DFT results

crystal; symmetry; system; theory; remark; volume per atom [Å3/atom]; observed
AlPS4; I-4; +1% biaxial strain in the (001) plane; DFT-LDA; -; 21.0; unstrained AlPS4 (P222): volume 23.99 Å³/atom (diffraction)
InGaTe2; I4/mcm; -; MACE-MPA-0 (machine-learned potential); doubtful: this method may have relaxed the cell to another structure than the given one; 32.6; -